ordered Ge0.25Si0.75 (P-4m2, no. 115) ((100) plane strained biaxially by -1%) was studied in GGA-PBE, where its minimum optical phonon frequency ω_min at the Γ point (imaginary modes negative) equals 118.6 cm^-1.
Within HSE06@PBE, Ga4Se3S (P-6m2) is found to have a calculated E_g^dir of 1.503 eV.
Measurements on NiTi (phase not stated) find a density of 6.45 g/cm³ (near-equiatomic alloy). Within GGA-PBEsol, NiTi (I4/mmm, no. 139) is found to have a mass density of 6.788 g/cm³, a mean nearest-neighbour (NN) spacing of 2.478 Å, a cell length a of 6.120 Å, a cell parameter along the c axis of 11.14 Å and a smallest separation between any nickel atom and another atom of 2.421 Å.
Within GGA-PBEsol, PbFeO2 (P4/mmm, no. 123) is found to have a mass density of 8.917 g/cm³, a mean nearest-neighbour (NN) spacing of 2.380 Å, a cell length a of 3.398 Å, a cell parameter along the c axis of 4.760 Å and a mean bond length between the Pb site and its 6 nearest neighbours of 2.395 Å.
Within GGA-PBEsol, CdZnSe2 (R3m) is found to have a mass density of 5.523 g/cm³, a mean nearest-neighbour (NN) spacing of 2.491 Å, a cell length a of 4.135 Å, a cell parameter along the c axis of 20.46 Å and a mean bond length between the Se site and its 4 nearest neighbours of 2.543 Å.
rhombohedral BiFeO3 (R3c) was studied in HSE, where its calculated band gap E_g equals 3.27 eV.
When unstrained LaPt5 (CaCu5 type, P6/mmm) is measured, the band gap is 0 eV (a metal, no gap). LaPt5 (P6/mmm, no. 191) (+5.4% shear deformation between [1-100] and [11-20]) was studied in GGA-PBE, where its calculated band gap E_g equals 0.00 eV.
Measurements on ZnO (P63mc) find a C33 of 210.9 GPa (single crystal, 300 K) and a C44 of 42.3 GPa (single crystal). wurtzite zinc oxide was studied in GGA-PBEsol, where its C33 equals 217.1 GPa and its C44 equals 35.98 GPa.
In the lab, unstrained SnSe2 (CdI2 type, P-3m1) shows a smallest direct gap of 1.97 eV (single crystal, 77 K, allowed direct transitions, optical absorption edge). Within r2SCAN+D3(BJ), SnSe2 (P-3m1) (on the lattice of SnS2) is found to have a calculated E_g^dir of 1.592 eV.
When InGaO3 (β-Ga2O3 type, C2/m) is measured, the band gap is 3.3 eV (approximate). Within GGA-PBEsol, InGaO3 (I4/mcm, no. 140) is found to have a calculated E_g^dir of 0.324 eV.
ordered In0.5Al0.5N (P3m1, no. 156) was studied in GGA-PBEsol (remark: without LO-TO splitting), where its ω_max(Γ) equals 707 cm^-1.
Within GGA-PBE, a 2D sheet of tungsten sulfoselenide (WSeS) (remark: doubtful) is found to have a valence band maximum below the vacuum level of 5.22 eV.
Experiment gives TbO2 (Fm-3m) an ordered moment of 6.25 μB (for Tb). Within LAK, fluorite terbium dioxide is found to have a largest local magnetic moment (spin contribution) of 6.209 Bohr magnetons.
Within r²SCAN, ordered SrHf0.5Zr0.5O3 (I4/m, no. 87) (+1.6% biaxial strain in (001), no Poisson relaxation) is found to have an energy difference ΔE with respect to the unstrained lattice of 7.554 meV per atom and a mean in-plane stress σ_∥ (positive = tensile) of 5.293 GPa.
chromium niobate (CrNbO4) (Cmmm, no. 65) (ε_[010] = +1.5%, uniaxial) was studied in HSE, where its largest local magnetic moment (spin contribution) equals 2.465 Bohr magnetons.
Hf5Al2C3 (R-3m) (-1.2% biaxial strain in the (0001) plane) was studied in GGA-PBEsol (remark: doubtful), where its density of states within about 0.2 eV of the Fermi energy equals 0.251 states/eV per atom.
SrMg (Pm-3m) (on the lattice of SrCd) was studied in PBE+D3(BJ) (remark: without LO-TO splitting), where its ω_max(Γ) equals 198 cm^-1.
double perovskite La2CrFeO6 (R-3, no. 148) (ε_[0001] = -2%, uniaxial) was studied in GGA-PBE (remark: not the ground state), where its cell length a equals 5.639 Å, its cell parameter along the c axis equals 13.13 Å, its mass density equals 6.636 g/cm³, its mean nearest-neighbour (NN) spacing equals 2.072 Å, its smallest first-neighbour distance of iron equals 2.025 Å and its longest Fe bond length in the first coordination shell equals 2.025 Å.
rock-salt NbC (Fm-3m) was studied in GGA-PBEsol, where its total density of states (TDOS) at E_F equals 0.357 states/eV per atom and its Fermi velocity averaged over the Fermi surface equals 8.227 10⁵ m/s.
Within PET-MAD-S 1.6 (machine-learned potential), Ti2CuAl (Pmmm) is found to have a bulk elastic modulus of 116 GPa.
Within DFT-LDA, GeSSe (P-3m1) is found to have a density of states within about 0.2 eV of the Fermi energy of 0.216 states/eV per atom.
ordered ScIn0.5Ga0.5O3 (R3, no. 146) (ε_[0001] = -2%, uniaxial) was studied in GGA-PBEsol, where its harmonic mean of the directional hole effective masses equals 1.450 m0, its energy difference ΔE with respect to the unstrained lattice equals 2.931 meV per atom and its uniaxial stress σ (positive in tension) equals -3.801 GPa.
Ru7Ni3 (Amm2) (-0.8% biaxial strain in the (100) plane) was studied in PET-OMat-S (machine-learned potential), where its energy difference ΔE with respect to the unstrained lattice equals 2.850 meV per atom and its mean in-plane stress σ_∥ (positive = tensile) equals -4.485 GPa.
SnZnS2 (P-6m2, no. 187) was studied in HSE06@PBE, where its calculated E_g^dir equals 2.215 eV.
Within MACE-MPA-0 (machine-learned potential), Ca2SnO4 (Pbam) is found to have a ΔE_f of -2.64 eV/atom.
nickel monoboride (NiB) (P63/mmc, no. 194) was studied in GGA-PBEsol (remark: without LO-TO splitting), where its ω_max(Γ) equals 1017 cm^-1.
VCo3N (Pm-3m, no. 221) ((001) plane strained biaxially by +0.5%) was studied in GGA-PBE, where its mass density equals 7.562 g/cm³, its mean nearest-neighbour (NN) spacing equals 2.032 Å, its smallest first-neighbour distance of nitrogen equals 1.869 Å, its longest N bond length in the first coordination shell equals 1.884 Å and its out-of-plane strain normal to (001) equals -0.319 %.
BaSnZr2O6 (Cmcm, no. 63) was studied in MACE-MPA-0 (machine-learned potential), where its volume equals 15.4 Å³ per atom.
Within DFT-LDA, SrFe2ZrO6 (P4/mmm) (at 6 GPa) is found to have a density of states within about 0.2 eV of the Fermi energy of 0.559 states/eV per atom, a spin polarisation in the vicinity of the Fermi level of -60.14 % and a largest local magnetic moment (spin contribution) of 1.308 Bohr magnetons.
famatinite Cu3SbS4 (+3% biaxial strain in (100), no Poisson relaxation) was studied in DFT-LDA, where its density of states within about 0.2 eV of the Fermi energy equals 0.345 states/eV per atom, its energy difference ΔE with respect to the unstrained lattice equals 18.17 meV per atom and its mean in-plane stress σ_∥ (positive = tensile) equals 4.811 GPa.
TaNbN2 (P3m1) was studied in GGA-PBEsol, where its ΔE_f equals -0.92 eV/atom.
As measured, Fe3Si (Fm-3m) has a volume of 11.24 Å³/atom (diffraction). gupeiite (triiron silicide) was studied in GGA-PBEsol, where its volume equals 10.6 Å³ per atom.